At the revPBE level, filled skutterudite LaRu₄Sb₁₂ shows a bulk modulus of 90 GPa. In the lab, it shows a bulk modulus of 98 GPa.

According to PBEsol, gamma-TiAl (No. 123) has a bulk modulus of 121 GPa. Experiment gives TiAl (γ, P4/mmm) a bulk modulus of 110 GPa (298 K).

At the LDA level, double hexagonal close-packed La shows a bulk modulus of 30 GPa. Experimentally, it has a bulk modulus of 24.3 GPa (298 K, isothermal).

According to revPBE+D3, B2 TiFe has a bulk modulus of 213 GPa.

According to BLYP, β-AgI (No. 186) has a bulk modulus of 20 GPa. Measurements on it find a bulk modulus of 23.84 GPa (wurtzite, 298 K, adiabatic, Hill average of measured single-crystal constants, ultrasonic pulse).

At the PBEsol level, ReB4 (P63/mmc) shows a bulk modulus of 324 GPa.

At the BLYP level, C-type Lu₂O₃ shows a bulk modulus of 142 GPa. In experiments on Lu2O3 (Ia-3), the bulk modulus is 138.96 GPa (Mn2O3 type, polycrystal, 293 K, isothermal, 96% dense, resonance).

At the PBEsol level, UO2 (Fm-3m) shows a bulk modulus of 221 GPa. Experiment gives it a bulk modulus of 212.7 GPa (single crystal, 298 K, from ultrasonic single-crystal constants).

According to RPBE, AlTi₄N₃ (No. 194) has a bulk modulus of 188 GPa. When AlTi4N3 (P63/mmc) is measured, the bulk modulus is 185 GPa (sound velocities).

According to PBEsol, Reuss's bound, as under hydrostatic pressure, YAB (YAl₃(BO₃)₄) (No. 155) has a bulk modulus of 187 GPa.

According to r2SCAN, RhSb3 (Im-3) has a bulk modulus of 97 GPa. When it is measured, the bulk modulus is 95 GPa (skutterudite).

At the PBE level, chalcopyrite CuGaTe₂ shows a bulk modulus of 48 GPa. In experiments on it, the bulk modulus is 51.5 GPa (from speeds of sound).

According to HSE06, tetragonal rutile SnO₂ has a bulk modulus of 211 GPa. Measurements on it find a bulk modulus of 212.3 GPa (rutile).

At the vdW-DF2 level, Tl₃AsSe₃ (No. 160) shows a bulk modulus of 15 GPa.

According to revTPSS, Reuss's bound, as under hydrostatic pressure, CoCO3 (R-3c) has a bulk modulus of 121 GPa. As measured, it has a bulk modulus of 125 GPa (calcite structure, powder, 300 K, high-pressure energy-dispersive XRD).

At the optB86b-vdW, Reuss's bound, as under hydrostatic pressure level, orthorhombic CsPbBr₃ (remark: it relaxed far from the starting structure) shows a bulk modulus of 16 GPa. In experiments on CsPbBr3 (Pnma), the bulk modulus is 15 GPa (orange 3D perovskite, single crystal, high-pressure single-crystal XRD).